Compound & Symmetry & Case & Method & Remark & Result & expt. \\
\hline
hexagonal lanthanum(III) oxide & P3̄m1, No. 164 & - & GW (G0W0 from PBE) & - & calculated lowest direct band-gap energy E_dir 5.292 eV & La2O3 (C-form, Ia-3): optical gap = 5.6 eV (film, onset of strong absorption, UV absorption edge) \\
As4 Mo2 Ta1 W1 & Pmm2, No. 25 & in the unit cell of TaWMo₂P₄ & r²SCAN+rVV10 & - & electronic DOS in a window of about ±0.2 eV centered on the Fermi energy 0.418 states/eV per atom & - \\
Al1 W1 & Cmcm, No. 63 & - & PET-OMat-S (machine-learned potential) & - & atomic volume 15 A^3/atom & - \\
barium manganese trioxide & P6₃mc, No. 186 & biaxial ε∥ = +0.75%, (0001) plane & WC & doubtful: the gap is so narrow that the bands may be crossed or inverted & calculated Eg 0.1 eV & - \\
As3 Ga2 In1 & I4̄m2, No. 119 & biaxial ε∥ = +1.2%, (001) plane & r²SCAN & - & calculated lowest direct band-gap energy E_dir 0.445 eV & - \\
cubic BAs & F-43m & - & PBE0 & - & calculated Eg 2.6 eV & band gap = 1.82 eV (cubic (zinc blende), single crystal, 300 K, UV-visible absorption) \\
cubic lead zirconium oxide & Pm3̄m, No. 221 & - & TPSS & - & E_form -2.5 eV/atom & - \\
ordered Ge₀.₂₅Si₀.₇₅ & P4̄m2, No. 115 & biaxial ε∥ = +2%, (100) plane & PET-MAD-S 1.6 (machine-learned potential) & - & lowest zone-center optical phonon frequency (negative if imaginary) 141.8 cm⁻¹ & - \\